First-principles data

When SrSn(SO4)2 (P-3) is calculated with r2SCAN shifted to the HSE06 gap, the ordinary-ray index of refraction at a wavelength of 589 nm is 1.73 and the refractive index along the c axis at 589 nm is 1.78.
In experiments on ZnS (hexagonal, P63mc), the refractive index is 2.35 (at 633 nm, in the basal plane). In experiments on ZnS (wurtzite, P63mc), the refractive index is 2.35 (single crystal, at 671 nm, along c, artificial crystals, microscope). We ran r2SCAN shifted to the HSE06 gap on 15R-ZnS (R3m) and found that its ordinary-ray index of refraction at a wavelength of 589 nm is 2.36 and its refractive index along the c axis at 589 nm is 2.38.
We ran r2SCAN shifted to the HSE06 gap on monoclinic KVO2(SO4)·3H2O (P2_1, No. 4) and found that its refractive index n at 4° from [100] (λ = 589 nm) is 1.64, its nb(589 nm) is 1.68 and its 589 nm index of refraction with vibration direction nearly normal to (001) is 1.77.
When monoclinic C12H8AgN2O4 (P2_1/c, No. 14) is calculated with r2SCAN+rVV10 shifted to the HSE06 gap, the refractive index n at 4° from [100] (λ = 589 nm) is 1.87, the nb(589 nm) is 1.93 and the 589 nm index of refraction with vibration direction nearly normal to (001) is 2.49.
We ran r2SCAN+rVV10 shifted to the HSE06 gap on orthorhombic Ge4Se9 (Pca2_1, No. 29) and found that its n (E ∥ a, λ = 589 nm) is 2.95, its nb(589 nm) is 2.75 and its refractive index along the c axis at 589 nm is 2.62.
We ran r2SCAN+U+rVV10 shifted to the HSE06 gap on trigonal CsPuVI6 (P312, No. 149) and found that its ordinary-ray index of refraction at a wavelength of 589 nm is 1.93 and its refractive index along the c axis at 589 nm is 1.87.
We ran r2SCAN+U+rVV10 shifted to the HSE06 gap on monoclinic CdVBr4 (C2/m, No. 12) and found that its index of refraction for 589 nm light polarized perpendicular to the bc-plane is 2.00, its nb(589 nm) is 2.07 and its refractive index along the c axis at 589 nm is 2.09.
When YBiO2F2 (P-4m2) is calculated with r2SCAN shifted to the HSE06 gap, the ordinary-ray index of refraction at a wavelength of 589 nm is 2.09 and the refractive index along the c axis at 589 nm is 2.10.
We ran r2SCAN+rVV10 shifted to the HSE06 gap on triclinic C22H22CoN8O6S2 (P-1, No. 2) and found that its refractive index n at 46° from [010] (λ = 589 nm) is 1.65, its refractive index n at 33° from [100] (λ = 589 nm) is 1.71 and its n at 589 nm along the indicatrix axis 13° from the crystallographic c axis is 1.77.
Measurements on K2TiF6 (P-3m1) find a refractive index of 1.475 (at 589 nm, in the basal plane, optical microscopy) and a refractive index of 1.456 (powder, at 589 nm, along c, grain immersion in white light). We ran r2SCAN shifted to the HSE06 gap on K2TiF6 (P63mc) and found that its ordinary-ray index of refraction at a wavelength of 589 nm is 1.52 and its refractive index along the c axis at 589 nm is 1.51.
We ran r2SCAN shifted to the HSE06 gap on monoclinic SrYb(CN2)Cl2 (Cm, No. 8) and found that its n at 589 nm along the indicatrix axis 25° from the crystallographic c axis is 1.81, its nb(589 nm) is 1.82 and its refractive index n at 17° from [100] (λ = 589 nm) is 2.06.
We ran r2SCAN shifted to the HSE06 gap on orthorhombic MgPd3O6 (Cmmm, No. 65) and found that its n (E ∥ a, λ = 589 nm) is 3.61, its nb(589 nm) is 3.66 and its refractive index along the c axis at 589 nm is 3.32.
We ran r2SCAN shifted to the HSE06 gap on monoclinic Na3Li2TcO6 (C2/m, No. 12) and found that its 589 nm index of refraction with vibration direction nearly normal to (001) is 2.48, its nb(589 nm) is 2.61 and its refractive index n at 9° from [100] (λ = 589 nm) is 2.63.
When triclinic C11H16ClNO3 (P-1, No. 2) is calculated with r2SCAN+rVV10 shifted to the HSE06 gap, the n (E ∥ a, λ = 589 nm) is 1.59, the refractive index n at 14° from [010] (λ = 589 nm) is 1.91 and the 589 nm index of refraction with vibration direction nearly normal to (001) is 2.06.
When monoclinic CaPu(PO4)2 (C2/m, No. 12) is calculated with r2SCAN shifted to the HSE06 gap, the nb(589 nm) is 1.78, the refractive index n at 21° from [100] (λ = 589 nm) is 1.79 and the n at 589 nm along the indicatrix axis 21° from the crystallographic c axis is 1.84.
We ran r2SCAN shifted to the HSE06 gap on Rb2ZrF6 (P-3m1) and found that its ordinary-ray index of refraction at a wavelength of 589 nm is 1.49 and its refractive index along the c axis at 589 nm is 1.47.